Simulation summary

When Ba3GeS5 (Pnma) is measured, a = 12.053, b = 9.55, c = 8.598 Å (296 K, diffraction, on the paper's own axes).
Task: estimate the r2SCAN result for Ba3GeS5 (No. 62).
Answer: lattice constant a 12.113 Å and lattice constant b 9.599 Å

When F3In (R-3c) is measured, a = 5.419, c = 14.43 Å (VF3 type).
Task: estimate the r2SCAN result for F3In (No. 167).
Answer: lattice constant a 5.291 Å and lattice constant c 14.607 Å